Calculated properties

Compound	Space group	Case	Functional	Driving force to decompose in water at pH 7 and 1.23 V [eV per atom]	Share of its atoms other than O and H that dissolve or leave as gas at pH 7 and 1.23 V [%]	Volume of the solids with oxygen that it turns into at pH 7 and 1.23 V, over its own
rock-salt LaTe	Fm-3m	pH: 7	a Pourbaix diagram (r2SCAN, with tabulated energies of ions and oxides)	4.99	25	1.0
La$_6$Ni$_6$P$_{16}$S	I$\bar{4}$3m	pH: 7	a Pourbaix diagram (r2SCAN, with tabulated energies of ions and oxides)	6.60	59	0.9
Na2LiMgB6C6	P312	pH: 7	a Pourbaix diagram (r2SCAN, with tabulated energies of ions and oxides)	5.15	100	0.0
LiO$_6$VWY	P2$_1$	pH: 7	a Pourbaix diagram (r2SCAN+U, with tabulated energies of ions and oxides)	0.47	50	0.7
ScHf2Ta3C6	C2/m	pH: 7	a Pourbaix diagram (r2SCAN, with tabulated energies of ions and oxides)	6.46	50	1.6
NaLi3Cu2Sn2	P-4m2	pH: 7	a Pourbaix diagram (r2SCAN, with tabulated energies of ions and oxides)	3.50	50	0.9
Li19Cu2Zn3Si8	P-4	pH: 7	a Pourbaix diagram (r2SCAN, with tabulated energies of ions and oxides)	4.89	94	0.1
Cu$_5$Li$_2$Zn$_5$	P3m1	pH: 7	a Pourbaix diagram (r2SCAN, with tabulated energies of ions and oxides)	2.61	58	0.7
Ca$_2$MoO$_{18}$Sr$_4$V$_5$	P4/mmm	pH: 7	a Pourbaix diagram (r2SCAN, with tabulated energies of ions and oxides)	0.36	100	0.0